Experiment gives SnCu (P63/mmc) a volume of 19.33 Å³/atom (diffraction). According to PET-OMAD-S (machine-learned potential), NiAs-type SnCu in P63/mmc has a volume of 18.2 Å³/atom.
According to r2SCAN, AlB2N2P in I-4m2 has a hole mass (harmonic mean over directions) of 0.394 m_e.